Simulation summary

At the LDA level, SnZn3O4 (C2/m) shows a formation energy per atom of -1.35 eV atom⁻¹.

According to PET-MAD-S 1.6 (machine-learned potential), wurtzite HgS (P63mc) (-1.2% uniaxial strain along [11-20]) has a volume of 26.1 Å³ per atom. As measured, unstrained HgS (F-43m) has a volume of 25.05 Å³/atom (diffraction).

At the r²SCAN level, fluorite-type NiSi2 shows a volume of 13.0 Å³ per atom. As measured, it has a volume of 13.17 Å³/atom (diffraction).

According to PET-OMat-S (machine-learned potential), CuAu-ordered Ga0.5Al0.5As (P-4m2) has a min. optical phonon freq. at Γ (imag. as negative) of 84.23 cm-1.

According to PBEsol, PbMgSe2 (R-3m) has a computed lowest direct band-gap energy E_dir of 0.820 eV.

According to PBEsol, Sr2GaMnO5F (Pmmm) (remark: not the ground state) has a largest local magnetic moment (spin contribution) of 2.326 Bohr magnetons.

At the CHGNet 0.3.0 (machine-learned potential) level, TiSiO4 (C2) shows a volume of 20.8 Å³ per atom.

At the PBE level, Nb5Cu4Si4 (I4/m) (+0.5% biaxial strain in the (001) plane) shows a strain along the (001) plane normal of -0.442 %.

According to PBE, B2 NbRu (Pm-3m) (remark: without LO-TO splitting) has a maximum zone-center phonon frequency (no LO-TO splitting) of 117 cm-1.

According to PBE, CdTiNSb (P3m1) (on the lattice of HgTiNSb) has a computed lowest direct band-gap energy E_dir of 1.134 eV.

At the PBE level, Na2TaNbO6 (P4/mmm) shows a volume of 12.6 Å³ per atom.

According to PET-OMat-S (machine-learned potential), Hf4ZrNbN6 (P3m1) (-3% biaxial strain in the (0001) plane) has an energy relative to the unstrained structure of 26.72 meV atom⁻¹ and a half-trace of the in-plane stress tensor (compression negative) of -12.84 GPa.

At the SevenNet-l3i5 (machine-learned potential) level, ordered Sr0.5Ba0.5HfO3 (P4/mmm) shows a bulk modulus K of 161 GPa.

At the HSE06@PBE level, MgSnGe2O7 (C2) (on the lattice of CdSnGe2O7) shows a computed electronic band gap of 4.01 eV.

According to PBEsol, Pb3SSeTe (P3m1) has a computed lowest direct band-gap energy E_dir of 0.361 eV.

At the PET-OMAD-S (machine-learned potential) level, Sr4In2PN (Amm2) (+2% uniaxial strain along [100]) shows a volume of 29.3 Å³ per atom.

At the LAK level, ordered SrTi0.5Hf0.5O3 (I4/m) (remark: doubtful: it includes the strain energy of another functional's geometry) shows a formation energy per atom of -3.64 eV atom⁻¹.

According to r²SCAN, ordered GeZr0.5Ti0.5O3 (Pmm2) has a lattice parameter a of 3.882 angstrom, a b lattice parameter of 7.695 angstrom, a lattice parameter c of 4.450 angstrom, a D_calc of 4.751 g cm⁻³ and a mean nearest-neighbour (NN) spacing of 1.947 angstrom.

At the HSEsol level, β-FeP4 (C2/c) (-4.5% biaxial strain in the (001) plane) shows a computed lowest direct band-gap energy E_dir of 2.058 eV. In the lab, unstrained FeP4 (monoclinic, P21/c) shows a band gap of 0.32 eV (300 K, thermal gap, twice the resistivity activation energy, resistivity vs temperature).

According to PBEsol, Sn3N4 (P31c) (remark: without LO-TO splitting) has a maximum zone-center phonon frequency (no LO-TO splitting) of 753 cm-1.

At the PBEsol level, RbMnSb (P4/nmm) (+3% biaxial strain in the (001) plane) shows a strain along the (001) plane normal of -3.081 %.

At the r²SCAN level, Ta3VO10 (Pm) (+3% biaxial strain in the (001) plane) shows a volume of 13.9 Å³ per atom.

At the PBE+U level, Rb2LiFe3F12 (C2/m) shows a net spin moment of 0.28 μ_B/atom.

According to optB86b-vdW, B3 LiCl has a computed electronic band gap of 6.02 eV. When LiCl (rock salt, Fm-3m) is measured, the band gap is 9.4 eV (mostly low-temperature values).